Simulation summary

- C11H14N2O4 in P-1: r2SCAN+rVV10 shifted to the HSE06 gap computed onset above band gap 0.03 eV, onset of direct absorption at 10 per μm 2.80 eV, direct absorption at 589 nm 0.00 per μm, efficiency of an ideal solar cell 0.5 μm thick by direct absorption 5.7 %
- Sr3Cr(BO3)3 in R-3: r2SCAN+U bulk over shear modulus 1.87, longitudinal sound speed 6.30 km/s, transverse sound speed 3.52 km/s, mean sound speed 3.92 km/s, Debye temperature 514 K, minimum lattice thermal conductivity 1.4 W/(m K)
- NaBaAgH4 in P3m1: r²SCAN distance to the next valence band 0.29 eV
- LaFeGa4 in Pmma: r²SCAN elastic constant (C44) 53.9 GPa, elastic constant (C55) 31.6 GPa, elastic constant (C66) 67.0 GPa
- Nd2Zn5Pb in Cmcm: r²SCAN volume 20.9 Å³ per atom; vs experimental value: volume 21.12 Å³/atom (200 K, diffraction)
- Y3Cu2Ga4 in C2/m: r²SCAN mean Bader charge (Y) 1.65 e, mean Bader charge (Cu) -0.83 e, mean Bader charge (Ga) -0.82 e
- CaRu3O12 in R3c: HSE computed gap of one spin 3.83 eV
- Y2Pd3Zn5 in C2/c: r²SCAN nearest neighbours (Pd–Zn) 2.52 Å, nearest neighbours (Y–Pd) 2.87 Å
- Ba3CaBi2O9 in Immm: r²SCAN electron effective mass 0.49 electron masses
- La3Cu8Zn in P3m1: r²SCAN resistivity times mean free path along worst axis 31.7 ×10⁻¹⁶ Ω m²
- YbAs2O6 in P-31m: r²SCAN quadrupole coupling size (O) 6.89 MHz, highest NQR line (O) 1.86 MHz
- Y2Pd3AgAl4 in P-4m2: r²SCAN states at the Fermi level per eV per atom of its element (Y 4d) 1.09, states at the Fermi level per eV per atom of its element (Pd 4d) 0.24, states at the Fermi level per eV per atom of its element (Ag 4d) 0.087, states at the Fermi level per eV per atom of its element (Al 3p) 0.66